Calculated properties

compound; symmetry; case; functional; remark; volume per atom [Å³/atom]; experimental value
CoPt3GeSi3; Pm; -2% biaxial strain in the (010) plane; SevenNet-0 (machine-learned potential); -; 15; -
C14 HfAl2; P63/mmc; -0.8% biaxial strain in the (0001) plane; PBEsol; -; 17; -
In4SbAs3; P-43m; -; PET-OMat-S+D3(BJ) (machine-learned potential); -; 30; -
B3Al2As5; C2; -; r2SCAN; -; 17; -
In5GaP6; P3m1; -; PBE; -; 26; -
Ge2OF2; C2/m; -; r2SCAN+rVV10; -; 15; -
diamond (carbon); -; -; PBEsol; -; 6; volume = 5.67 Å³/atom (303 K, diffraction)
Ta2LuYO8; C2; +2.4% biaxial strain parallel to (001); PBE; -; 13; -
VNb; Cmmm; -1.2% biaxial strain parallel to (010); LAK; -; 16; -
TiCl4 (titanic chloride); P2/c; -; PET-OMat-S+D3(BJ) (machine-learned potential); -; 25; TiCl4 (P21/c): volume = 29.62 Å³/atom (150 K, diffraction)
AlNb2Mo3Co7; R3m; -; r2SCAN; doubtful; 13; -
Ga4TeSeS2; P3m1; -; MACE-MPA-0+D3(BJ) (machine-learned potential); -; 24; -
In3GaTe2Se2; P3m1; +2.4% biaxial strain in the (0001) plane; rev-vdW-DF2; -; 33; -
Pd2GeIn; C222; at 10 GPa; PET-MAD-S 1.6 (machine-learned potential); -; 16; -
Ti7C3N4; I4mm; +3% biaxial strain in the (001) plane; r2SCAN; -; 10; -
Mo3Nb3Ti2; Pmm2; +2.4% biaxial strain parallel to (010); r2SCAN; -; 17; -
GeS2 (germanium(IV) sulfide); P4_2/mnm; -; PET-OMAD-S (machine-learned potential); -; 20; GeS2 (I-42d): volume = 22.88 Å³/atom (diffraction)
Zn5S4Se; I-4m2; -; PBEsol+D3(BJ); -; 20; -
Zn2CaPAs; P3m1; -; MACE-MPA-0 (machine-learned potential); -; 21; -
cadmoselite (cadmium selenide); -; +1% [0001] uniaxial strain; rev-vdW-DF2; -; 30; unstrained CdSe (P63mc): volume = 28.05 Å³/atom (diffraction)
Ga5CoTi; P4/mmm; pressurized to 3 GPa; PBE; -; 15; -
SnVZr2Se8; P-3m1; -; PBE+D3(BJ); -; 23; -
Mo3W2TaN6; P3m1; -; PET-OMAD-S (machine-learned potential); -; 12; -
AlSbO4 (aluminum antimonate); P3_121; -; PBEsol; -; 15; -